Simulation summary

Na2SO4-V
functional: revPBE+D3
lattice constant a: 5.888 Å
cell parameter along the b axis: 9.772 Å
lattice constant c: 12.376 Å
lab value: a = 5.868, b = 9.829, c = 12.302 Å (diffraction, on the paper's own axes)

Fe2VSn (Fm-3m)
functional: rev-vdW-DF2
enthalpy of formation: -0.1 eV/atom

SmBiW2O9 (Pnma)
functional: r²SCAN
V/N: 14 Å3/atom
lab value: volume 14.09 Å³/atom (293 K, diffraction)

A15 V3Ir
functional: vdW-DF3-opt2
enthalpy of formation: -0.5 eV/atom

sphalerite ZnSe
functional: revPBE+D3
incompressibility: 65 GPa
lab value: bulk modulus 61.8 GPa

Cr2(SO4)3 (R-3)
functional: revPBE
enthalpy of formation: -1.3 eV/atom
lab value: formation enthalpy -695.7 kcal/mol, or -1.775 eV/atom (298 K)

V4O7 (P-1)
functional: SCAN
enthalpy of formation: -2.7 eV/atom
lab value: formation enthalpy -635 kcal/mol (298 K)

fayalite (Fe2SiO4)
functional: PBE+D3
remark: D3 may have made this false
V/N: 11 Å3/atom
lab value: volume 10.96 Å³/atom (296 K, diffraction)

chalcopyrite ZnSnP2 (I-42d)
functional: LDA
remark: without LO-TO splitting
top zone-centre optical mode: 358 cm⁻¹

matlockite-type SrClF (P4/nmm)
functional: HSEsol
isotropic shear modulus: 28.2 GPa
isotropic modulus of elasticity E: 72.4 GPa
effective isotropic Poisson ratio: 0.285
elastic modulus C11: 97.1 GPa
elastic modulus C12: 29.6 GPa
elastic modulus C13: 43.2 GPa
lab value: C11 93.8 GPa (ultrasonic and Brillouin scattering), C12 29.6 GPa (ultrasonic and Brillouin scattering)

alpha-Mg3Bi2
functional: OFR2
isotropic shear modulus: 17.8 GPa
isotropic modulus of elasticity E: 46.8 GPa
effective isotropic Poisson ratio: 0.311
elastic modulus C11: 68.4 GPa
elastic modulus C12: 35.5 GPa
elastic modulus C13: 21.5 GPa
lab value: shear modulus 13.4 GPa (resonant ultrasound spectroscopy), Young's modulus 36 GPa (by resonant ultrasound spectroscopy)

vacancy-ordered double perovskite Cs2TeBr6 (Fm-3m)
functional: HSE06
V/N: 40 Å3/atom
lab value: volume 35.71 Å³/atom (diffraction)

B2 ScAl (Pm-3m)
functional: r2SCAN+D3
lattice constant a: 3.348 Å
lab value: a = 3.388 Å

Ba2SmInSe5 (Cmc2_1)
functional: r2SCAN0
lattice constant a: 4.307 Å
cell parameter along the b axis: 19.086 Å
lattice constant c: 13.433 Å
lab value: a = 4.287, b = 18.805, c = 13.25 Å (153 K, diffraction, on the paper's own axes)

neighborite (NaMgF3)
functional: r2SCAN+rVV10
V/N: 11 Å3/atom
lab value: volume 11.31 Å³/atom (diffraction)

C15 ZrMo2
functional: LAK
elastic modulus C33: 252 GPa
elastic modulus C44: 67.2 GPa
elastic modulus C66: 67.2 GPa

KTaO3 (Pm-3m)
functional: r2SCANh
remark: the highest polar mode's
zone-center TO phonon frequency: 536 cm⁻¹

tetragonal BaTiO3 (P4mm), r²SCAN-relaxed geometry
functional: HLE17
calculated band gap: 2.0 eV
lab value: band gap 3.3 eV (n-type)

orthorhombic LiBH4
functional: HSE06
calculated band gap: 8.4 eV

Pb3(B3O7)(NO3) (Pnma)
functional: PBEsol
V/N: 14 Å3/atom
lab value: volume 13.46 Å³/atom (293 K, diffraction)

tetragonal Na3SbS4 (P-421c)
functional: r2SCAN+rVV10
enthalpy of formation: -0.9 eV/atom

perovskite CaSnO3
functional: r2SCAN+rVV10
elastic modulus C33: 267 GPa
elastic modulus C44: 81.2 GPa
elastic modulus C66: 101 GPa

zinc-blende CuBr
functional: PBE+D3
remark: without LO-TO splitting
top zone-centre optical mode: 140 cm⁻¹
lab value: highest zone-centre phonon 138 cm⁻¹ (single crystal, 80 K, Raman)

antifluorite Li2S (Fm-3m), on the r2SCAN structure
functional: RPA
cohesive energy per atom: 3.41 eV/atom
lab value: cohesive energy 3.59 eV per atom (heats of formation)

Cs2CuCl4 (Pnma)
functional: r2SCAN0
elastic modulus C33: 23.1 GPa
elastic modulus C44: 1.4 GPa
elastic modulus C66: 4.6 GPa

D0a NbNi3
functional: vdW-DF-cx
enthalpy of formation: -0.3 eV/atom
lab value: formation enthalpy -130 kJ/mol (give or take 0.049, by calorimetry)

pyrite-type NiSe2
functional: r2SCAN0
calculated band gap: 3.0 eV

Ni3P (I-4)
functional: vdW-DF-cx
lattice constant a: 8.871 Å
lattice constant c: 4.337 Å
lab value: a = 8.95, c = 4.39 Å (Ni3P type)

NaAsS2 (P2_1/c), r²SCAN-relaxed geometry
functional: mTASK
calculated direct band gap: 2.20 eV
lab value: band gap 2.23 eV

CsCeCdSe3 (Cmcm)
functional: RPBE
lattice constant a: 4.523 Å
cell parameter along the b axis: 16.869 Å
lattice constant c: 11.753 Å
lab value: a = 4.388, b = 15.758, c = 11.424 Å (153 K, diffraction, on the paper's own axes)

spinel CdFe2O4
functional: vdW-DF-cx
enthalpy of formation: -1.2 eV/atom
lab value: formation enthalpy -1065 kJ/mol (298 K)

L12 TaRh3
functional: revPBE+D3
V/N: 14 Å3/atom
lab value: volume 14.38 Å³/atom (diffraction)